Relaxed structures from a DFT study of Fe on In's site in ZnInGaO4 (R3m)

They can include metastable forms and reference structures, such as a clean host or a free molecule. Learned potentials proposed many of the starting structures, and made any amorphous part.

A periodic cell (FeGa9In8O36Zn9, charge +1, net moment 4 μB), relaxed in HSE06 with forces of up to 0.17 eV/Å left:
63
Lattice="-4.966 -8.6013 0 4.966 -8.6013 0 -1.6553 -4.7785 8.5883" pbc="T T T"
O 0.026 -15.272 0.497
O -3.273 -9.581 0.546
O 3.304 -9.593 0.512
O -1.657 -12.452 0.565
O 1.653 -12.424 0.612
O 0.014 -9.548 0.562
O -1.683 -6.658 0.562
O 1.66 -6.688 0.569
O -0.035 -3.814 0.562
O 0.021 -17.216 2.376
Ga 0.009 -15.341 2.475
Ga -1.642 -12.448 2.526
O -3.303 -11.489 2.534
O -0.006 -11.465 2.526
Ga -3.29 -9.568 2.511
Ga 0.02 -9.555 2.524
Ga 3.349 -9.546 2.493
O -1.637 -8.591 2.527
Ga -1.665 -6.686 2.539
Ga 1.667 -6.695 2.542
O -0.002 -5.73 2.544
Ga -0.006 -3.813 2.532
O -1.608 -14.378 2.566
O 1.616 -14.36 2.59
Ga 1.643 -12.422 2.554
O 3.307 -11.437 2.597
O 1.702 -8.614 2.551
O -1.457 -18.029 4.529
O -3.317 -15.283 4.503
O -1.641 -12.457 4.48
O -4.969 -12.392 4.516
O 1.657 -12.435 4.491
O 0.029 -9.555 4.478
O -3.359 -9.526 4.455
O -1.677 -6.692 4.515
O -0.013 -15.573 4.552
Fe -0.011 -17.192 5.548
In 1.642 -14.361 5.543
In 0 -11.471 5.525
In -3.295 -11.439 5.485
In 3.319 -11.44 5.51
In -1.672 -8.621 5.496
In -1.668 -14.36 5.575
In 1.671 -8.577 5.559
In -0.006 -5.726 5.575
O -4.958 -10.206 6.518
O -3.513 -7.774 6.535
O -1.616 -16.271 6.606
O 0.004 -13.41 6.566
O -3.32 -13.331 6.598
O -1.665 -10.509 6.58
O 1.686 -10.504 6.556
O -0.037 -7.656 6.597
O -1.67 -4.759 6.593
Zn 1.615 -16.275 8.546
Zn 1.661 -10.521 8.546
Zn 0 -19.062 8.56
Zn -1.657 -16.249 8.582
Zn -6.599 -13.398 8.577
Zn -3.301 -13.362 8.579
Zn 0.007 -13.383 8.562
Zn -1.661 -10.508 8.575
Zn -0.004 -7.665 8.575

A periodic cell (FeGa9In8O36Zn9, charge +3, net moment 4 μB), relaxed in DD-RSH-CAM with forces of up to 0.11 eV/Å left:
63
Lattice="-4.966 -8.6013 0 4.966 -8.6013 0 -1.6553 -4.7785 8.5883" pbc="T T T"
Zn 0.01 -5.745 0.048
O -3.321 -9.554 0.12
Zn -0.002 -11.472 0.193
Zn 3.306 -11.458 0.212
O 0.005 -15.277 0.526
O -1.667 -12.471 0.605
O 1.654 -12.454 0.618
O 0.038 -9.524 0.574
O 3.302 -9.525 0.559
O -1.683 -6.662 0.587
O 1.685 -6.695 0.591
O 0.004 -3.837 0.593
O 0.11 -17.239 2.419
Ga 0.023 -15.324 2.449
O -3.305 -11.37 2.431
O -1.73 -8.644 2.419
Ga -1.651 -12.424 2.537
Ga 1.65 -12.407 2.538
O -0.008 -11.457 2.464
O 3.329 -11.43 2.504
Ga 0.004 -9.551 2.506
Ga 3.344 -9.527 2.514
Ga -1.675 -6.702 2.53
Ga 1.677 -6.7 2.537
O -1.59 -14.369 2.635
O 1.68 -8.616 2.598
O -0.008 -5.747 2.559
Ga 0.016 -3.813 2.554
O 1.621 -14.351 2.661
Ga -3.289 -9.561 2.798
O 1.659 -12.326 4.438
O -0.048 -9.566 4.435
O -1.516 -18.05 4.501
O -3.295 -15.294 4.493
O -4.934 -12.386 4.488
O -1.676 -12.369 4.462
O -1.698 -6.772 4.517
O -3.328 -9.528 4.624
O 0.029 -15.524 4.661
In 1.642 -14.239 5.318
Fe 0.056 -17.346 5.411
In -1.639 -14.294 5.425
In 1.626 -8.631 5.394
In -0.007 -11.447 5.545
In 3.329 -11.435 5.521
In 0.006 -5.733 5.516
In -3.305 -11.496 5.635
In -1.584 -8.629 5.586
O 0.026 -13.396 6.504
O 1.67 -10.474 6.527
O -1.701 -4.789 6.497
O -3.286 -13.398 6.582
O -1.654 -10.503 6.627
O -4.978 -10.383 6.55
O 0.028 -7.658 6.567
O -1.827 -16.16 6.735
O -3.496 -7.915 6.733
Zn -0.002 -19.091 8.535
Zn 0.01 -13.365 8.515
Zn 3.192 -13.314 8.465
Zn 1.653 -10.51 8.523
Zn 0.009 -7.779 8.547
Zn -3.201 -13.312 8.555

A periodic cell (FeGa9In8O36Zn9, charge +2, net moment 3 μB), relaxed in DD-RSH-CAM with forces of up to 0.15 eV/Å left:
63
Lattice="-4.966 -8.6013 0 4.966 -8.6013 0 -1.6553 -4.7785 8.5883" pbc="T T T"
Zn -1.674 -8.584 0.018
Zn 0.001 -5.73 0.007
Zn 0.025 -11.488 0.207
O 0.01 -15.261 0.369
O -1.665 -12.461 0.578
O 1.703 -12.457 0.63
O -3.324 -9.573 0.556
O 3.301 -9.554 0.574
O 0.008 -9.53 0.578
O -1.664 -6.667 0.591
O 1.692 -6.68 0.585
O -0.019 -3.813 0.569
Ga 0.027 -15.285 2.217
O 0.005 -17.126 2.476
Ga -1.652 -12.441 2.538
O -3.3 -11.468 2.528
O 0.004 -11.483 2.468
Ga -3.324 -9.552 2.508
Ga -0.03 -9.556 2.502
Ga 3.332 -9.529 2.534
O -1.683 -8.597 2.508
Ga -1.659 -6.694 2.544
Ga 1.689 -6.693 2.534
Ga 0.008 -3.818 2.537
O -1.561 -14.392 2.611
O 1.601 -14.377 2.589
Ga 1.674 -12.433 2.566
O 3.326 -11.434 2.59
O 1.656 -8.606 2.617
O 0.029 -5.747 2.553
O -0.1 -9.607 4.427
O -1.555 -18.048 4.533
O -3.247 -15.305 4.542
O -4.957 -12.428 4.5
O -1.656 -12.429 4.475
O 1.646 -12.423 4.489
O -3.399 -9.529 4.477
O -1.665 -6.7 4.503
O -0.032 -15.447 4.688
In 1.551 -8.666 5.307
Fe 0.066 -17.362 5.507
In -3.311 -11.47 5.52
In -0.027 -11.474 5.54
In 3.322 -11.452 5.507
In -1.706 -8.607 5.526
In -1.689 -14.266 5.58
In 1.698 -14.304 5.561
In 0.002 -5.74 5.554
O 1.649 -10.456 6.489
O -4.952 -10.423 6.532
O -3.5 -7.671 6.522
O 0.011 -7.686 6.544
O -3.321 -13.369 6.611
O 0.003 -13.387 6.573
O -1.683 -10.499 6.583
O -1.65 -4.764 6.571
O -1.38 -16.225 6.755
Zn -4.906 -10.474 8.5
Zn 1.624 -10.484 8.459
Zn -1.655 -4.817 8.535
Zn 1.637 -16.243 8.585
Zn 0.006 -13.368 8.574
Zn -0.004 -7.662 8.559

A periodic cell (FeGa9In8O36Zn9, charge +1, net moment 4 μB), relaxed in DD-RSH-CAM with forces of up to 0.23 eV/Å left:
63
Lattice="-4.966 -8.6013 0 4.966 -8.6013 0 -1.6553 -4.7785 8.5883" pbc="T T T"
Zn -1.657 -14.345 0.017
Zn -3.319 -11.465 0.026
O 3.308 -9.583 0.408
O 0.013 -15.289 0.552
O -1.648 -12.425 0.57
O 1.665 -12.428 0.591
O -3.289 -9.554 0.581
O 0.032 -9.54 0.596
O -1.675 -6.677 0.562
O 1.655 -6.727 0.596
O -0.012 -3.833 0.585
Ga 3.35 -9.586 2.271
O -0.03 -17.232 2.436
Ga 0.002 -15.315 2.534
O -1.641 -14.348 2.531
O 1.647 -14.344 2.546
Ga -1.651 -12.425 2.53
Ga 1.658 -12.423 2.539
O -3.311 -11.466 2.529
O 0.007 -11.469 2.532
O 3.32 -11.43 2.537
Ga -3.311 -9.554 2.543
O -1.639 -8.608 2.541
Ga -1.655 -6.694 2.531
O 0.014 -5.749 2.537
Ga 0.004 -3.828 2.543
Ga 0.03 -9.564 2.554
O 1.765 -8.662 2.604
Ga 1.678 -6.714 2.557
O 0 -15.41 4.491
O -3.308 -15.32 4.508
O -4.991 -12.411 4.498
O -1.668 -12.423 4.472
O 1.67 -12.419 4.481
O -3.403 -9.492 4.49
O 0.025 -9.537 4.499
O -1.66 -6.692 4.492
O -1.56 -18.061 4.568
In 1.638 -14.356 5.505
In -1.655 -14.349 5.519
In -0.012 -11.46 5.509
In -3.333 -11.436 5.509
In -1.673 -8.604 5.508
In 0.004 -5.74 5.538
Fe 0.057 -17.125 5.594
In 3.284 -11.51 5.588
In 1.638 -8.572 5.657
O -0.006 -13.381 6.533
O -5.042 -10.35 6.494
O -3.402 -7.702 6.548
O -1.565 -16.274 6.585
O -3.317 -13.358 6.582
O -1.679 -10.502 6.574
O 1.655 -10.511 6.593
O -0.034 -7.638 6.62
O -1.661 -4.8 6.58
Zn -0.019 -13.373 8.499
Zn -3.317 -7.708 8.52
Zn -0.014 -19.09 8.558
Zn -1.635 -16.242 8.587
Zn -6.573 -13.373 8.554
Zn -3.297 -13.376 8.582
Zn -1.655 -10.524 8.583
